Formula, Space group, System, experimental value, Theory, Remark, Result
HgS2Tl4 (1 0 0), "P-1, No. 2", t_film = 11.6 Å, -, HISS+SOC, doubtful: it includes the strain energy of another functional's geometry, surface energy 0.2 J/m²
GaInIr2 (1 1 0), "P4/mmm, No. 123", t_film = 10.5 Å, -, DFT-r2SCAN, -, mean distance to the nearest neighbour 2.624 Å; distance between the film's outermost nuclei 9.002 Å; shortest distance between two atoms 2.524 Å
Ag2AuMg3, -, "(101)-oriented slab, parent-cubic {310} orientation, with a thickness of about 9 Å", -, TM, -, density of states within about 0.2 eV of the Fermi level 0.369 states/eV per atom
Ge3SiSn2, "P1, No. 1", "neutral germanium vacancy (V_Ge) (site 2 of 6), simulation box of 24 atoms", -, DFT-HSE06, -, computed gap between filled and empty levels 0.000 eV
CrIr, "Pmma, No. 51", -, -, DFT-PBEsol, -, volume 13 Å³ per atom
AlAs3Ga3InSb2, "Cm, No. 8", -, -, DFT-PBEsol, -, formation energy -0.2 eV per atom
InSn2Se4, I-42d, -, -, PET-MAD-S 1.6 (machine-learned potential), without LO-TO splitting, highest zone-center phonon 205 cm⁻¹
GaGe4Rh3Y2, "P-4m2, No. 115", "neutral rhodium vacancy (V_Rh) (4-fold site), 30-atom cell, μi = μi(pure element)", -, MACE-MPA-0 (machine-learned potential), -, formation energy 1.3 eV
La3Pt2Si4 (0 0 1), "C2/m, No. 12", t_film = 8.3 Å, -, vdW-DF-cx, -, work function 3.3 eV
PdF4, Cmce, -, PdF4 (Fdd2): volume 12.57 Å³/atom (diffraction), r2SCAN+D3(BJ)-ATM, -, volume 12 Å³ per atom
CaGe2PdRu, "I-4m2, No. 119", -, -, DFT-PBEsol, -, density of states within about 0.4 eV of the Fermi level 0.409 states/eV per atom
Al8Co4IrRh3, "P4/mmm, No. 123", -, -, MACE-MPA-0 (machine-learned potential), -, bulk modulus 202 GPa
BaGa, I4/mmm, "(100) surface, 3.7 Å film", -, DFT-r2SCAN, -, mean distance to the nearest neighbour 2.933 Å; distance between the film's outermost nuclei 2.550 Å; shortest distance between two atoms 2.456 Å
CuSbSe (0 1 0), "Pnma, No. 62", t_film = 8.2 Å, -, r2SCAN+D3(BJ), -, surface energy 0.6 J/m²
Sb4SeTe5 (1 0 0), "Imm2, No. 44", t_film = 8.7 Å, -, DFT-r2SCAN, -, work function 4.2 eV
Ca2GeZn3 (1 1 0), "Pmc2_1, No. 26", t_film = 7.6 Å, -, HISS, -, computed band gap 0.0 eV